First-principles data

Crystal	Space group	Case	Functional	Remark	Result	experiment
barium indium silicide (Ba2InSi3)	Cm	-	PBEsol	-	lowest zone-center optical phonon frequency (negative if imaginary) 67.87 cm⁻¹; electron-phonon coupling constant λ 0.489; electron MFP at 300 K 5.813 nm	-
yttrium platinum phosphide (Y2PtP)	Amm2	-	HSE06	-	shear sound speed (polycrystalline) 2.671 km s⁻¹; Θ_D (elastic) 318.5 K	-
BaCa	R-3m	-	r2SCAN	-	volume 52.9 A^3/atom	-
tin diselenide	R-3m	under 6 GPa pressure	LDA	-	lowest zone-center optical phonon frequency (negative if imaginary) 112.8 cm⁻¹	-
La3In2Si	P-3m1	-	PBEsol	-	formation energy from the elements -0.53 eV atom⁻¹	-
In3GaP2As2	Amm2	-	HSE06	-	a-axis lattice constant 4.160 angstrom; unit cell dimension b 8.352 angstrom; c-axis length 11.81 angstrom; volumetric mass density 5.064 g/cm3; average nearest-neighbour interatomic distance 2.502 angstrom; minimum first-shell distance around P 2.466 angstrom	-
tetragonal lanthanum vanadate	I4_1/amd	-	r2SCAN	-	lowest zone-center optical phonon frequency (negative if imaginary) 83.92 cm⁻¹; average ε_∞ 3.914; polarization-averaged long-wavelength refractive index 1.978; birefringence Δn (n_e − n_o) 0.206	-
potassium tantalum nitride (KTaN2)	I-42d	-	PET-MAD-S 1.6 (machine-learned potential)	without LO-TO splitting	top zone-centre optical mode 941 cm⁻¹	-
calcium palladium oxide (Ca2PdO4)	Cmmm	-	r2SCAN	-	volume 14.3 A^3/atom	-
Mg-Mo-Pt compound MgMoPt6	P4/mmm	-	HSE06	doubtful: it includes the strain energy of another functional's geometry	formation energy from the elements -0.52 eV atom⁻¹	-
La2Lu2PSbBi2	P2/m	-	PBEsol	-	incompressibility 63 GPa	-
strontium magnesium oxide (SrMg2O3)	Immm	-	r2SCAN	-	calculated smallest direct gap 4.087 eV	-
CdZnSi2As4	I-4	+2% (100) biaxial strain	PBEsol	-	lowest zone-center optical phonon frequency (negative if imaginary) 58.29 cm⁻¹	-
K2AgOBr	P4/mmm	on the lattice of K2NaOBr	MACE-MPA-0 (machine-learned potential)	-	lowest zone-center optical phonon frequency (negative if imaginary) 52.37 cm⁻¹	-
strontium peroxide	P4_2/mnm	-	r2SCAN	-	volume 15.3 A^3/atom	SrO2 (I4/mmm): volume = 13.76 Å³/atom (diffraction)
ZnAlNO	Pca21	-	PBEsol	-	Θ_D (elastic) 605.9 K	-
mercury platinum chloride (HgPtCl6)	C2/m	+1.5% axial strain in the [001] direction	rVV10	-	lowest zone-center optical phonon frequency (negative if imaginary) 44.37 cm⁻¹	-
lithium indium aluminum selenide (Li2InAlSe4)	I-42m	-	PET-MAD-S 1.6 (machine-learned potential)	-	formation energy from the elements -1.15 eV atom⁻¹	-
strontium zinc phosphide (SrZn2P2)	I4/mmm	-	PBEsol	-	volume 19.3 A^3/atom	-
Hf-Mn-Ni-Ir compound Hf6Mn3NiIr2	Immm	-	r2SCAN+rVV10	-	DOS within ~0.4 eV of E_F 0.378 states/eV per atom; degree of spin polarisation around E_F 17.14 %; maximum atom-resolved spin moment 0.794 Bohr magnetons	-
Y6Ge3Se2S	C2/m	-	OFR2	-	volume 23.8 A^3/atom	-
CsTlSiCl5Br	Imm2	cell parameters taken from CsTlGeCl5Br	r2SCAN	without LO-TO splitting	top zone-centre optical mode 402 cm⁻¹	-
Mg3ZnSi2O8	Cm	+3% axial strain in the [001] direction	HSE06	-	lowest zone-center optical phonon frequency (negative if imaginary) 80.72 cm⁻¹	-
magnesite (magnesium carbonate)	R-3c	under 15 GPa pressure	PET-OMAD-S (machine-learned potential)	-	incompressibility 179 GPa	MgCO3 (calcite type, R-3c) at ambient pressure: bulk modulus = 113.8 GPa (298 K, adiabatic, Hill average of single-crystal stiffnesses, ultrasonic pulse)
Ta-W compound Ta4W	R-3m	-	r2SCAN	-	DOS within ~0.2 eV of E_F 0.991 states/eV per atom	-
InAlP2	R3m	-	r2SCAN	-	static relative permittivity 10.8	-
Al2BP2As	P3m1	-	B3LYP	-	calculated smallest direct gap 2.624 eV	-
Y2Mn2CoRuGe4	C222	-	r2SCAN	-	DOS within ~0.2 eV of E_F 0.487 states/eV per atom; degree of spin polarisation around E_F -1.23 %; maximum atom-resolved spin moment 3.391 Bohr magnetons	-
Be2Ge2P3As	C2	-	r2SCAN+rVV10+SOC	-	formation energy from the elements -0.31 eV atom⁻¹	-
Ru-Ir-Ga compound RuIr3Ga4	Im-3m	-	PET-OMAD-S (machine-learned potential)	-	volume 13.6 A^3/atom	-
Y-Pt-In-Al compound YPtInAl4	P4/mmm	-	SevenNet-l3i5 (machine-learned potential)	-	lowest zone-center optical phonon frequency (negative if imaginary) 48.71 cm⁻¹	-
Ba2IrBiO6	P-1	-	PBEsol	without LO-TO splitting	top zone-centre optical mode 678 cm⁻¹	-